Ru$_2$Ni (space group I4/mmm)
functional: MACE-MPA-0 (machine-learned potential)
elastic modulus C$_{44}$: 147.4 GPa
Poisson's ratio (Voigt–Reuss–Hill average): 0.278
polycrystalline longitudinal elastic wave velocity v$_l$: 6.220 km s⁻¹
polycrystalline transverse sound velocity: 3.450 km s⁻¹
Debye characteristic temperature from elastic data: 485.0 K

NiPd$_3$Co$_2$Fe$_2$ (space group P2/m)
functional: PET-OMat-S (machine-learned potential)
remark: without LO-TO splitting
top zone-centre optical mode: 267 1/cm

SrCaTi2O6 (space group Cmcm), -1% biaxial strain in the (001) plane
functional: DFT (PBEsol)
mean atomic volume: 11.4 Å³ per atom

4H-gallium selenide
functional: DFT (LDA)
electron effective mass: 0.10 mₑ
measured: GaSe (phase not stated): electron mass = 1.6 m_e (along c)

AlIn$_2$As$_3$ (space group Cc), +2% biaxial strain in the (010) plane, other dimensions held
functional: DFT (PBEsol)
mean distance to the closest neighbouring atom: 2.547 angstrom
min. As–1NN distance: 2.486 angstrom
d$_{max}$ from As to its first coordination shell: 2.690 angstrom

ordered Hf$_{0.25}$Ti$_{0.75}$Si (space group Pmmm), +4.5% biaxial strain in the (010) plane
functional: DFT (PBE)
remark: doubtful: the k-mesh, or the interpolation on it, may be too coarse
density of states within about 0.2 eV of the Fermi energy: 0.524 states/eV per atom

CuPt-ordered GaP$_{0.5}$As$_{0.5}$
functional: DFT (PBEsol)
min. optical phonon freq. at Γ (imag. as negative): 69.20 1/cm

wurtzite magnesium oxide (space group P6$_3$mc), +1.6% uniaxial strain along [0001]
functional: rigid-ion Morse (force field)
strain energy per atom: 0.410 meV atom⁻¹
axial stress under uniaxial loading (tensile positive): 0.758 GPa

ordered AlTe$_{0.25}$Se$_{0.5}$S$_{0.25}$ (space group P3m1), +1.6% uniaxial strain along [1-100]
functional: PBE+D3(BJ)
mean atomic volume: 25.4 Å³ per atom

WTiCN (space group R3m)
functional: DFT (r2SCAN)
E$_{form}$: -0.80 eV/atom

HfCaO$_2$F$_2$ (space group R3m), -2.4% uniaxial strain along [11-20]
functional: PET-OMAD-S (machine-learned potential)
mean atomic volume: 12.0 Å³ per atom

barium selenite (space group P2$_1$/m), on the lattice of SrSeO3
functional: PET-MAD-S 1.6 (machine-learned potential)
Voigt–Reuss–Hill shear modulus: 37.27 GPa
Young's modulus (Voigt–Reuss–Hill average): 98.84 GPa
Poisson's ratio (Voigt–Reuss–Hill average): 0.326
polycrystalline longitudinal elastic wave velocity v$_l$: 5.019 km s⁻¹
polycrystalline transverse sound velocity: 2.550 km s⁻¹
Debye characteristic temperature from elastic data: 342.6 K

ScGaSi$_2$O$_7$ (space group C2)
functional: MACE-MPA-0 (machine-learned potential)
min. optical phonon freq. at Γ (imag. as negative): 142.0 1/cm

palladium ditelluride (space group P6$_3$/mmc)
functional: vdW-DF-cx
density of states within about 0.2 eV of the Fermi energy: 0.492 states/eV per atom

YSc2Ga2N5 (space group R3m), on the lattice of YSc2In2N5
functional: HSEsol
calculated band-gap energy: 2.09 eV

ScLiBa$_2$O$_4$ (space group P4/mmm)
functional: SevenNet-0 (machine-learned potential)
elastic modulus C$_{44}$: 23.13 GPa
Poisson's ratio (Voigt–Reuss–Hill average): 0.260
polycrystalline longitudinal elastic wave velocity v$_l$: 5.100 km s⁻¹
polycrystalline transverse sound velocity: 2.906 km s⁻¹
Debye characteristic temperature from elastic data: 368.6 K

TaHfSi$_2$ (space group Cmmm)
functional: DFT (LDA)
remark: doubtful
density of states within about 0.2 eV of the Fermi energy: 0.503 states/eV per atom

RuCo4Si10 (space group I4/mmm), +1% biaxial strain in the (001) plane
functional: DFT (PBE)
calculated band-gap energy: 0.00 eV

trigonal tellurium
functional: PET-MAD-S 1.6+D3(BJ) (machine-learned potential)
remark: without LO-TO splitting
top zone-centre optical mode: 135 1/cm
measured: highest zone-centre phonon = 142 cm⁻¹ (Raman)

Ga$_2$PdLi (space group Pm-3m)
functional: DFT (PBEsol)
calculated band-gap energy: 0.00 eV

InZnCr$_3$O$_8$ (space group P6$_3$mc)
functional: DFT (r2SCAN)
magnetic moment per atom: 0.54 μB/atom

tungsten (space group Fm-3m)
functional: DFT (PBEsol)
remark: doubtful: the cell is unstable against strain in DFT
elastic modulus C$_{11}$: 80.99 GPa
elastic modulus C$_{12}$: 414.7 GPa
elastic modulus C$_{44}$: -131.9 GPa

K2Si3C (space group R32)
functional: DFT (PBE)
density of states within about 0.4 eV of the Fermi energy: 0.528 states/eV per atom

Ba$_2$OTe (space group R-3m)
functional: DFT (r2SCAN)
electron effective mass: 0.45 mₑ